Simulation summary

DFT-PBE gives Li2ClI (No. 166) a volume per atom of 22.2 Å3/atom.
Experimentally, GeS2 (I-42d) has a volume of 22.88 Å³/atom (diffraction). PET-OMAD-S (machine-learned potential) predicts that GeS2-II has a volume per atom of 23.4 Å3/atom.
Experimentally, PbZrO3 (Pbam) at ambient pressure has a volume of 14.25 Å³/atom (300 K, diffraction). PET-MAD-S 1.6 (machine-learned potential) predicts that PbZrO3 (No. 221) (under an applied pressure of 5 GPa) has a volume per atom of 14.0 Å3/atom.
DFT (r2SCAN) gives GeSb2S4 (No. 119) a volume per atom of 23.0 Å3/atom.